Calculated properties

According to PBEsol, monoclinic intermetallic Cu$_7$Zn (P2/m) has a lattice parameter a of 4.391 Å, a lattice constant b of 2.544 Å and a unit-cell edge length c of 8.407 Å.

At the PBEsol level, monoclinic Ge$_2$Bi$_2$Se$_2$Te$_3$ (Cm) shows a heat of formation of -0.15 eV/atom.

According to PBEsol, trigonal GaInAsSb (P3m1) has a volume of 28.5 Å3/atom.

According to PBEsol, a (100) slab of WMoSi$_4$ (tungsten molybdenum silicide) (thickness ≈ 8 Å, indexed as {001} in the underlying tetragonal cell, Al substituted for the outermost Si) has a DOS within ~0.2 eV of E$_F$ of 0.744 states/eV per atom.

At the LDA level, a Cl atom occupying an O lattice site (Cl$_\text{O}$) (site 1 of 2) in tetragonal Cs$_3$TaO$_8$ (cesium tantalum oxide) (I$\bar{4}$2m) (1 of 16 replaced) shows a computed maximum gap around the Fermi energy of 2.027 eV and a computed gap between the highest occupied and lowest unoccupied levels of 0.266 eV.

According to EAM (force field), monoclinic intermetallic Fe$_5$Co$_2$Ni$_3$ (P2/m) has a softest optical mode frequency at q = 0 (negative if unstable) of 63.97 cm⁻¹.

At the HSE06@PBE level, the (11-20) surface of wurtzite SiGe (P63mc) (3.9 Å film, hydrogen-capped) shows an electron affinity of 2.26 eV.

According to optB88-vdW, a Ga atom occupying a Si lattice site (Ga$_\text{Si}$) (site 1 of 2) in rhombohedral Sr$_3$LaSi$_8$ (strontium lanthanum silicide) (R32) (1 of 16 replaced) (remark: doubtful: it includes the strain energy of another functional's geometry) has a substitution energy of -0.32 eV.

According to r²SCAN, a C atom occupying a N lattice site (C$_\text{N}$) (next to 1 Ga and 5 Sc) in monoclinic Sc$_3$InGa$_2$N$_6$ (scandium indium gallium nitride) (Cm) (1 of 12 replaced) has a lattice parameter a of 16.28 Å, a lattice constant b of 3.164 Å, a unit-cell edge length c of 5.468 Å, a mean distance between the dopant and its 6 nearest neighbours of 2.239 Å and a volumetric strain based on volume per atom of 1.073 %.

At the PBE level, rock-salt VC (Fm$\bar{3}$m) shows a DOS within ~0.4 eV of E$_F$ of 0.542 states/eV per atom.

At the vdW-DF level, hexagonal WS$_2$ (tungsten sulfide) (P6$_3$/mmc) shows a heat of formation of -0.92 eV/atom. In the lab, WS2 (P63/mmc) shows a formation enthalpy of -259.4 kJ/mol (hexagonal, 298 K).

According to PBEsol, a neutral Ga-site vacancy (V$_\text{Ga}$) in orthorhombic ScInGaN$_3$ (scandium indium gallium nitride) (Imm2) (30-atom simulation cell, -2.4% equibiaxial strain parallel to (001), a {001} plane of the underlying tetragonal lattice) has a M$_{tot}$ per cell of 2.999 Bohr magnetons and a highest spin magnetic moment among all atomic sites of 0.475 Bohr magnetons.

According to PBEsol, tetragonal Al$_2$InGaSb$_4$ (aluminum indium gallium antimonide) (P$\bar{4}$2m) has a reciprocal of the direction-averaged inverse hole effective mass of 0.089 m0, a Hill-averaged shear modulus G$_H$ of 26.79 GPa, a Young's modulus (Voigt–Reuss–Hill average) of 68.28 GPa, a frequency of the highest optical mode at Γ in the computed cell of 315.4 cm⁻¹, a mixing enthalpy with respect to P$\bar{4}$3m Al$_3$InSb$_4$ and P$\bar{4}$3m InGa$_3$Sb$_4$ of 2.265 meV per atom and a Poisson's ratio (Voigt–Reuss–Hill average) of 0.275.

At the LDA level, orthorhombic SnSiO$_4$ (Cmmm) (remark: doubtful: it includes the strain energy of another functional's geometry) shows a heat of formation of -2.50 eV/atom.

According to PBE0@PBE, a (11$\bar{2}$0) slab of trigonal Zn$_3$CdS$_2$Se$_2$ (P3m1) (film 10.0 angstroms in thickness) has an E$_{vac}$ − E$_{VBM}$ of 6.77 eV.

At the HSE06 level, a neutral O vacancy (site 3 of 12) in ScAlGa6O12 (P1) (40-atom cell) shows a computed maximum gap around the Fermi energy of 3.603 eV and a computed gap between the highest occupied and lowest unoccupied levels of 3.603 eV.

At the r²SCAN+D3(BJ) level, a neutral In vacancy (4-fold site) in In2GaS4 (P3m1) (28-atom cell) shows an average outward relaxation of the first-neighbor shell around the defect of -0.263 Å and a maximum host-atom displacement Δr$_{max}$ of 0.452 Å.

At the Stillinger-Weber (force field) level, Cd2Hg2SeTe3 (P3m1) shows a softest optical mode frequency at q = 0 (negative if unstable) of 31.45 cm⁻¹.

According to PET-OMat-S (machine-learned potential), a (110) slab of tetragonal intermetallic RhNiAl$_2$ (P4/mmm) (film 8.4 angstroms in thickness) has a surface energy per unit area of 1.57 J/m^2.

At the PBEsol level, a (10$\bar{1}$0) slab of Fe2P-type Pt$_2$Ge (film 11.7 angstroms in thickness) shows a computed energy gap of 0.00 eV.

At the PBE0@PBE level, the (110) surface of fluorite CdF2 (Fm-3m) (21.0 Å film) shows a computed minimum direct energy gap of 5.989 eV. In experiments on bulk CdF2 (Fm-3m), the smallest direct gap is 8.7 eV.

At the PBE level, a (11$\bar{2}$0) slab of rhombohedral intermetallic PtCuAl$_4$ (R$\bar{3}$m) (film 4.1 angstroms in thickness) shows a DOS within ~0.2 eV of E$_F$ of 0.608 states/eV per atom.

According to PBE, a (11$\bar{2}$0) slab of rhombohedral intermetallic Li$_3$InGa (R3m) (film 4.6 angstroms in thickness) has a mean nearest-neighbour distance of 2.734 Å, a distance between the top and bottom atomic planes of the slab of 2.772 Å and a separation of the closest pair of atoms of 2.705 Å.

According to PBE, Hf3ZrPt4Ge4 (P-43m) (remark: doubtful: it includes the strain energy of another functional's geometry) has a mixing enthalpy with respect to F$\bar{4}$3m ZrPtGe and F$\bar{4}$3m HfPtGe of -0.797 meV per atom.